Calculated properties

MgZnO2 (R3m, no. 160), biaxially strained by -0.75% in the (0001) plane / DFT (PBEsol) / Hill shear modulus 40.95 GPa / Hill-averaged Young's modulus 111.8 GPa / elastic constant C11 216.6 GPa / elastic constant C12 110.4 GPa / elastic constant C13 89.40 GPa
B2 RuAl (Pm-3m, no. 221) / PET-OMAD-S (machine-learned potential) / Hill shear modulus 98.94 GPa / Hill-averaged Young's modulus 255.6 GPa / elastic constant C11 299.7 GPa / elastic constant C12 157.2 GPa / elastic constant C44 123.2 GPa / ω_max(Γ) of the simulation cell 354.7 cm-1 [experimental value: shear modulus 106 GPa (polycrystal, experimental column of Table 8), Young's modulus 267 GPa]
hexagonal La2O2S (P-3m1), at 16 GPa / PET-OMAD-S (machine-learned potential) / Hill shear modulus 56.29 GPa / Hill-averaged Young's modulus 148.9 GPa / elastic constant C11 231.0 GPa / elastic constant C12 135.3 GPa / elastic constant C13 72.51 GPa / elastic constant C33 238.8 GPa
Zr2TaC3 (I4/mmm) / PET-OMAD-S (machine-learned potential) / Hill shear modulus 159.3 GPa / Hill-averaged Young's modulus 389.9 GPa / elastic constant C11 438.1 GPa / elastic constant C12 189.7 GPa / elastic constant C13 76.81 GPa / elastic constant C33 551.5 GPa
zircon-type YVO4 / DFT (PBEsol) / Hill shear modulus 50.58 GPa / Hill-averaged Young's modulus 135.2 GPa / elastic constant C11 247.1 GPa / elastic constant C12 50.50 GPa / elastic constant C13 87.36 GPa [experimental value: Young's modulus 133 GPa, C11 244.5 GPa (zircon, 300 K, ultrasonic), C12 48.9 GPa, C13 81.2 GPa]
antifluorite K2Se / DFT (PBEsol) / Hill shear modulus 8.77 GPa / Hill-averaged Young's modulus 22.54 GPa / elastic constant C11 30.79 GPa / elastic constant C12 10.83 GPa / elastic constant C44 8.05 GPa / ω_max(Γ) of the simulation cell 152.9 cm-1
TiMoC (P3m1, no. 156) / PET-OMat-S (machine-learned potential) (remark: doubtful: the cell is unstable against strain in DFT) / Hill shear modulus 84.04 GPa / Hill-averaged Young's modulus 222.8 GPa / elastic constant C11 393.4 GPa / elastic constant C12 131.2 GPa / elastic constant C13 125.1 GPa / elastic constant C33 371.3 GPa
chalcopyrite LiInTe2 (I-42d) / DFT (PBEsol) / Hill shear modulus 10.33 GPa / Hill-averaged Young's modulus 27.37 GPa / elastic constant C11 33.36 GPa / elastic constant C12 19.94 GPa / elastic constant C13 22.85 GPa / elastic constant C33 38.34 GPa
Hf2CB (R-3m) / MACE-MPA-0 (machine-learned potential) / Hill shear modulus 123.2 GPa / Hill-averaged Young's modulus 308.5 GPa / elastic constant C11 354.9 GPa / elastic constant C12 114.1 GPa / elastic constant C13 145.6 GPa / elastic constant C33 348.8 GPa
hexagonal diamond Si (P63/mmc, no. 194) / DFT (PBEsol) / Hill shear modulus 60.44 GPa / Hill-averaged Young's modulus 149.3 GPa / total energy with respect to the diamond structure 9.21 meV/atom / Poisson's ratio (Voigt–Reuss–Hill average) 0.235 / Vickers hardness H_V from an empirical formula 9.127 GPa [experimental value: Si (Fd-3m): shear modulus 64 GPa (300 K), Young's modulus 163 GPa, microindentation hardness 1150 kgf/mm²; Si (amorphous): Poisson's ratio 0.22 (298 K)]
Li2PdO2 (Immm, no. 71), -2.25% [010] uniaxial strain / DFT (PBEsol) / Hill shear modulus 47.05 GPa / Hill-averaged Young's modulus 123.0 GPa / strain energy per atom 2.194 meV/atom / uniaxial stress σ (positive in tension) -3.026 GPa / Poisson's ratio (Voigt–Reuss–Hill average) 0.307
GaBP2 (P-4m2, no. 115) / DFT (PBEsol) / Hill shear modulus 83.86 GPa / Hill-averaged Young's modulus 203.5 GPa / elastic constant C11 235.8 GPa / elastic constant C12 35.46 GPa / elastic constant C13 73.65 GPa
NbRuRhAl (P4mm) / PET-OMat-S (machine-learned potential) / Hill shear modulus 72.31 GPa / Hill-averaged Young's modulus 194.2 GPa / elastic constant C11 276.2 GPa / elastic constant C12 152.4 GPa / elastic constant C13 180.8 GPa / elastic constant C33 271.3 GPa
Y2HfB6 (R-3m, no. 166) / PET-OMAD-S (machine-learned potential) / Hill shear modulus 170.4 GPa / Hill-averaged Young's modulus 388.8 GPa / ω_max(Γ) of the simulation cell 708.9 cm-1 / mixing energy relative to YB2 and HfB2 in the P6/mmm structure 16.84 meV/atom / Poisson's ratio (Voigt–Reuss–Hill average) 0.141 / longitudinal acoustic velocity (polycrystalline average) 7.616 km s⁻¹
LiMg7 (P-6m2, no. 187) / PET-OMAD-S (machine-learned potential) / Hill shear modulus 19.29 GPa / Hill-averaged Young's modulus 48.48 GPa / ω_max(Γ) of the simulation cell 283.0 cm-1 / ΔH_mix from the P63/mmc end members Mg and Li -17.15 meV/atom / Poisson's ratio (Voigt–Reuss–Hill average) 0.257 / longitudinal acoustic velocity (polycrystalline average) 5.930 km s⁻¹
B1 MgO, strained +6.75% in shear between [001] and [110] / DFT (PBEsol) / Hill shear modulus 123.7 GPa / Hill-averaged Young's modulus 294.3 GPa / strain energy per atom 19.20 meV/atom / τ 9.733 GPa / Poisson's ratio (Voigt–Reuss–Hill average) 0.189 [experimental value: unstrained MgO (periclase, Fm-3m): shear modulus 130.8 GPa (298 K), Poisson's ratio 0.182 (298 K, isotropic average from single crystal, ultrasonic interferometry); unstrained MgO (rock-salt, Fm-3m): Young's modulus 300 GPa]
CdZn2SeTe2 (I-4m2, no. 119) / PET-OMat-S+D3(BJ) (machine-learned potential) / Hill shear modulus 21.69 GPa / Hill-averaged Young's modulus 56.69 GPa / elastic constant C11 81.55 GPa / elastic constant C12 23.40 GPa / elastic constant C13 40.43 GPa / elastic constant C33 68.44 GPa
tetragonal LaVO4 / DFT (PBEsol) / Hill shear modulus 34.85 GPa / Hill-averaged Young's modulus 95.06 GPa / elastic constant C11 198.9 GPa / elastic constant C12 38.34 GPa / elastic constant C13 77.98 GPa / elastic constant C33 297.2 GPa
CsCl-type IrAl / DFT (PBE) / Hill shear modulus 89.39 GPa / Hill-averaged Young's modulus 237.4 GPa / elastic constant C11 301.4 GPa / elastic constant C12 194.4 GPa / elastic constant C44 126.1 GPa / Poisson's ratio (Voigt–Reuss–Hill average) 0.328
NaLi2As (Fm-3m) / PET-OMat-S (machine-learned potential) / Hill shear modulus 24.05 GPa / Hill-averaged Young's modulus 58.19 GPa / elastic constant C11 58.71 GPa / elastic constant C12 20.78 GPa / elastic constant C44 28.19 GPa / Poisson's ratio (Voigt–Reuss–Hill average) 0.210
rutile ZnF2 / DFT (PBEsol) / Hill shear modulus 35.26 GPa / Hill-averaged Young's modulus 95.74 GPa / elastic constant C11 126.0 GPa / elastic constant C12 99.07 GPa / elastic constant C13 94.51 GPa [experimental value: shear modulus 39.37 GPa (rutile, 296 K, Hill average from single-crystal elastic constants, ultrasonic pulse), C11 125.5 GPa, C12 91.8 GPa, C13 83 GPa]
alpha-Al / PET-OMAD-S (machine-learned potential) / Hill shear modulus 37.25 GPa / Hill-averaged Young's modulus 96.99 GPa / elastic constant C11 122.0 GPa / elastic constant C12 61.32 GPa / elastic constant C44 42.71 GPa / Poisson's ratio (Voigt–Reuss–Hill average) 0.302 [experimental value: shear modulus 27 GPa (291 K), Young's modulus 69 GPa (wire), C11 108.2 GPa (fcc, single crystal, 298 K), C12 61.3 GPa (cubic, single crystal, 298 K), C44 28 GPa (fcc), Poisson's ratio 0.345 (293 K, isotropic aggregate)]
AlBN2 (Pm), +3.6% shear strain between [010] and [100] / rev-vdW-DF2 / Hill shear modulus 76.98 GPa / Hill-averaged Young's modulus 194.5 GPa / strain energy per atom 1.152 meV/atom / τ 1.072 GPa / Poisson's ratio (Voigt–Reuss–Hill average) 0.264
rock-salt NaF (Fm-3m, no. 225), P = 3 GPa / DFT (PBEsol) / Hill shear modulus 36.24 GPa / Hill-averaged Young's modulus 91.32 GPa / elastic constant C11 137.4 GPa / elastic constant C12 26.44 GPa / elastic constant C44 27.07 GPa [experimental value: NaF (Fm-3m) at ambient pressure: shear modulus 31 GPa (polycrystal, 298 K), C11 97 GPa, C44 28 GPa (single crystal, 298 K, adiabatic); NaF (NaCl type, Fm-3m) at ambient pressure: C12 24 GPa (single crystal, 298 K); NaF (cubic, Fm-3m) at ambient pressure: Young's modulus 77 GPa (293 K, polycrystal average from single-crystal data)]
In2AlP3 (P3m1) / DFT (PBEsol) / Hill shear modulus 35.82 GPa / Hill-averaged Young's modulus 92.24 GPa / elastic constant C11 126.9 GPa / elastic constant C12 48.47 GPa / elastic constant C13 40.78 GPa
NiCuAl (P3m1) / PET-OMAD-S (machine-learned potential) / Hill shear modulus 60.69 GPa / Hill-averaged Young's modulus 159.4 GPa / elastic constant C11 229.7 GPa / elastic constant C12 102.9 GPa / elastic constant C13 78.30 GPa / elastic constant C33 309.9 GPa
CoAgAl3 (P3m1, no. 156) / PET-OMat-S (machine-learned potential) / Hill shear modulus 61.36 GPa / Hill-averaged Young's modulus 155.3 GPa / elastic constant C11 186.3 GPa / elastic constant C12 76.15 GPa / elastic constant C13 65.02 GPa / elastic constant C33 209.9 GPa
B1 TlCl / r2SCAN meta-GGA / Hill shear modulus 6.77 GPa / Hill-averaged Young's modulus 18.44 GPa / elastic constant C11 48.64 GPa / elastic constant C12 9.25 GPa / elastic constant C44 2.66 GPa [experimental value: TlCl (Pm-3m): shear modulus 9.3 GPa, Young's modulus 24 GPa]
NbMo (Pm-3m, no. 221) / PET-OMAD-S (machine-learned potential) / Hill shear modulus 56.79 GPa / Hill-averaged Young's modulus 155.7 GPa / ω_max(Γ) of the simulation cell 246.8 cm-1 / ΔH_mix from the Im-3m end members Mo and Nb -108.6 meV/atom / Poisson's ratio (Voigt–Reuss–Hill average) 0.371 / longitudinal acoustic velocity (polycrystalline average) 5.365 km s⁻¹
NaHF2 (R-3m, no. 166) / PET-OMAD-S (machine-learned potential) / Hill shear modulus 11.34 GPa / Hill-averaged Young's modulus 30.34 GPa / elastic constant C11 40.84 GPa / elastic constant C12 14.86 GPa / elastic constant C13 26.88 GPa / elastic constant C33 92.38 GPa
ZnCu (R-3m, no. 166) / PET-OMAD-S (machine-learned potential) / Hill shear modulus 31.09 GPa / Hill-averaged Young's modulus 86.01 GPa / elastic constant C11 125.8 GPa / elastic constant C12 120.9 GPa / elastic constant C44 92.28 GPa / ω_max(Γ) of the simulation cell 206.5 cm-1 [experimental value: ZnCu (Pm-3m): shear modulus 36.9 GPa (298 K, Hill average of single-crystal elastic constants, ultrasonic); ZnCu (bcc): Young's modulus 98.067 GPa (polycrystal)]
rock-salt RbCl (Fm-3m, no. 225) / PET-OMAD-S (machine-learned potential) / Hill shear modulus 8.41 GPa / Hill-averaged Young's modulus 21.54 GPa / elastic constant C11 37.85 GPa / elastic constant C12 5.57 GPa / elastic constant C44 5.27 GPa / Poisson's ratio (Voigt–Reuss–Hill average) 0.280 [experimental value: shear modulus 7.69 GPa (rock salt, 300 K, Hill average of single-crystal elastic constants, resonance), Young's modulus 19 GPa (polycrystal, 298 K), C11 36.1 GPa (cubic, 298 K), C12 6.2 GPa (cubic, 298 K), C44 4.78 GPa (300 K), Poisson's ratio 0.297 (isotropic average of measured elastic constants)]